r2SCAN+rVV10 run on SnTe (space group I4/m), (100)-oriented surface finished: semilocal ionisation energy = 4.56 eV, semilocal electron affinity = 3.92 eV [observed: SnTe (cubic, Fm-3m): electron affinity 4.5 eV (298 K)]
r²SCAN run on Zr2Ru3OsSi2 (space group R3m) finished: density = 10.26 g/cm³, energy above competing phases = 62 meV/atom, cohesive energy = 6.68 eV/atom
r2SCAN+rVV10 run on GeAs2O7 (space group P-1) finished: density-of-states mass of the electrons = 0.44 mₑ, density-of-states mass of the holes = 6.60 mₑ, electrons' least distance to the next band, among the states near their edge = 0.57 eV, electron mass in the lightest direction = 0.42 mₑ, electron mass in the heaviest direction = 0.50 mₑ, distance from the electrons' edge to the other spin's = 0.00 eV
r²SCAN run on Al2Si2O7 (space group P21/c), (10-1)-oriented surface finished: surface energy = 1.33 J/m²
r²SCAN run on Sr2Ho3Ir4Ge10 (space group P4/mbm) finished: density = 9.56 g/cm³, energy above competing phases = 12 meV/atom, states at Fermi level = 0.41 per eV per atom
r²SCAN run on BiBO3 (space group P213) finished: volume = 22.6 Å³ per atom [observed: BiBO3 (P21/c): volume 13.07 Å³/atom (diffraction)]
r²SCAN run on Ti20Si5B32 (space group P-62m) finished: volume = 9.5 Å³ per atom
r2SCAN+rVV10 run on BaSnAs2 (space group I-42d), (112)-oriented surface (remark: may be polar) finished: surface energy = 0.67 J/m²
r²SCAN run on BeScAlO4 (space group Pnma) finished: bulk modulus = 204 GPa
r2SCAN+U run on Cu2Al2O5 (space group Pna21) finished: energy of formation = -2.15 eV per atom
r²SCAN run on MgAl2Si10O24 (space group P1) finished: density = 1.81 g/cm³, energy above competing phases = 89 meV/atom, cohesive energy = 6.32 eV/atom
HSE06 run on GaAl3O6 (space group R3) finished: calculated least direct gap = 6.96 eV, density = 4.68 g/cm³, energy above competing phases = 13 meV/atom [observed: GaAl3O6 (alloy, R-3c): band gap 7.88 eV (film, XPS energy-loss onset)]
r²SCAN run on LiIn14RuO24 (space group P-1) (remark: the magnetic order is undecided) finished: largest atomic moment = 1.61 μB, magnetisation = 0.07 T, lead of parallel spins over the best other order = -1 meV per magnetic atom
r2SCAN+rVV10 run on MgCdHfTe4 (space group I-4) finished: net moment = 0.00 μB per atom
G0W0 with spin-orbit coupling run on CsIn4As3Se2 (space group P-4m2) finished: calculated band gap = 1.07 eV
rev-vdW-DF2 run on Zr2AsTe2 (space group R-3m) finished: volume = 25.7 Å³ per atom
r2SCAN+rVV10 run on Os2As2TeSe (space group P21) finished: volume = 18.8 Å³ per atom
r2SCAN+D4 run on Li2TiN2 (space group P-3m1), neutral N vacancy finished: change of the net moment by a vacancy = 0.00 μB
PBEsol run on PdW2N3 (space group P-6m2), (20-21)-oriented surface finished: surface energy = 2.43 J/m²
r2SCAN+rVV10 run on CsPt3Ga4 (space group P4/mmm), (001)-oriented surface finished: work function = 1.65 eV
r²SCAN run on AlSi12C12NH (space group P-3m1) finished: net moment = 0.00 μB per atom
r²SCAN run on LiMnPd14S16 (space group Cm), (10-1)-oriented surface (remark: may be polar) finished: surface energy = 0.93 J/m²
r2SCAN+rVV10 run on Cu3Be2B3Te8 (space group Pc) finished: volume = 21.7 Å³ per atom
r²SCAN run on Zn3Ge7P6 (space group P-42m) finished: shear modulus = 55 GPa, Young's modulus = 133 GPa